Crystal	Space group	System	observed	Functional	Remark	Result
Rb2S3	Cmc21, orthorhombic	-	-	DFT-PBE	-	hole effective mass m_h* harmonically averaged over directions 2.885 m₀
PbSnO3	I4/m, tetragonal	-1% (001) biaxial strain	unstrained PbSnO3 (Fd-3m): volume 15.39 Å³/atom (diffraction)	SevenNet-l3i5 (machine-learned potential)	-	V/N 18 Å3/atom
Sn2Ge2Se5S3	-	sheet, +2.4% biaxial strain in its plane	-	GLLB-SC	-	calculated minimum direct energy gap 1.175 eV
VSSe	P-6m2	-2% biaxial strain in the (0001) plane	-	DFT (LDA)	-	near-Fermi-level density of states (DOS, window half-width ≈ 0.2 eV) 0.953 states/eV per atom; spin polarization near E_F -5.30 %; highest spin moment of any atom 0.271 Bohr magnetons
SrIn2Ag	P4/mmm, tetragonal	-	-	DFT-PBEsol	-	V/N 25 Å3/atom
cubic perovskite BaTiO3	-	-	BaTiO3 (P4mm): formation enthalpy -1659.8 kJ/mol, or -3.4405 eV/atom (298 K)	DFT-PBEsol	-	ΔE_f -3.3 eV atom⁻¹
CoPt3Cu3	Imm2, orthorhombic	+1.5% (001) biaxial strain	-	DFT-PBE	-	magnetic moment per atom 0.3 μB/atom
Ti2HfCN2	P3m1, trigonal	-	-	SevenNet-l3i5 (machine-learned potential)	-	c44 157.9 GPa
Hf2Ta3V2C7	R3m	+2.4% biaxial strain in the (0001) plane	-	MACE-MPA-0 (machine-learned potential)	-	strain energy 22.97 meV atom⁻¹; average in-plane stress (tensile positive) 13.60 GPa
Sr3Fe2O5Br2	I4/mmm, tetragonal	+1.5% (001) biaxial strain	Sr3Fe2O5Br2 (I4/mmm): ordered moment 4.07 μB (for Fe, at 2 K, by neutron diffraction, on a powder)	r2SCAN+rVV10	not the ground state	near-Fermi-level density of states (DOS, window half-width ≈ 0.4 eV) 0.143 states/eV per atom; spin polarization near E_F -44.36 %; highest spin moment of any atom 3.679 Bohr magnetons; strain energy 4.409 meV atom⁻¹; average in-plane stress (tensile positive) 2.659 GPa
Al3PSb2	Imm2, orthorhombic	-	-	PET-OMat-S (machine-learned potential)	-	polycrystalline shear modulus in the Voigt-Reuss-Hill approximation 33.09 GPa; E_VRH 83.26 GPa; polycrystalline Poisson's ratio ν (Hill average) 0.258; Vickers hardness predicted by an empirical model 4.997 GPa; isotropic aggregate V_P 5.246 km/s; polycrystalline shear wave velocity 2.996 km/s
Mn2SeSO8	Amm2, orthorhombic	collinear AFM, moments changing sign from one (100) plane to the next	-	DFT-PBE	-	magnetic moment per atom 0.0 μB/atom